formula & symmetry & system & functional & remark & result & measured \\
\hline
argutite (germanium dioxide) & - & (100) surface plane, 8.9 Å film & DFT-HSE06 & - & E_vac − E_VBM 9.81 eV & - \\
tetragonal stannous fluoride & - & (001) surface plane, 10.3 Å film & HSE06@PBE & - & calculated bandgap energy 3.89 eV & - \\
beta-GaAlO3 & C2/m & (100) surface, 11.8 Å film & PBE0@PBE & - & E_vac − E_VBM 8.57 eV & - \\
holmium bismuthide & No. 225 & - & WC & - & density of states within about 0.2 eV of the Fermi energy 8.930 states/eV per atom; ⟨v_F⟩ 0.336 10⁵ m/s; degree of spin polarisation around E_F -96.00 %; highest spin magnetic moment among all atomic sites 3.626 μB & ordered moment = 10.3 μB (tetragonally distorted rock-salt, antiferromagnetic, single crystal, for Ho, single-crystal neutron diffraction refinement) \\
Si₃C₂Sn & No. 156 & (112̄0) surface plane, 7.0 Å film & DFT-PBE & - & calculated bandgap energy 0.00 eV & - \\
CoCuAl & No. 216 & Pd_Cu, 1 in 8 & DFT (LDA) & - & total spin moment per cell 0.024 μB; highest spin magnetic moment among all atomic sites 0.006 μB & - \\
rock-salt RbH & Fm-3m & - & DFT-r2SCAN & - & a-axis lattice constant 6.004 angstrom & a = 6.05 Å (powder, 300 K) \\
NaBiS2 & R-3m & (11-20) surface, 6.0 Å film & DFT (LDA) & - & E_vac − E_VBM 4.73 eV & - \\
InAlSb2 & R3m & Ge substituting for Sb (next to 3 Al and 1 In), 1 in 14 & PBE+D3 & doubtful: it includes the strain energy of another functional's geometry & substitutional energy 0.77 eV & - \\
PbSnSeTe & No. 160 & (112̄0) surface plane, 6.6 Å film & DFT-PBE & - & E_vac − E_VBM 4.31 eV & - \\
WNbSe₃Te & No. 156 & V_Nb⁰, 24-atom cell, from the pure elements & rev-vdW-DF2 & - & formation enthalpy 4.24 eV & - \\
Cd₃ZnSe₄ & No. 8 & (010) surface plane, 10.5 Å film & DFT-PBEsol & - & E_vac − E_VBM 5.75 eV & - \\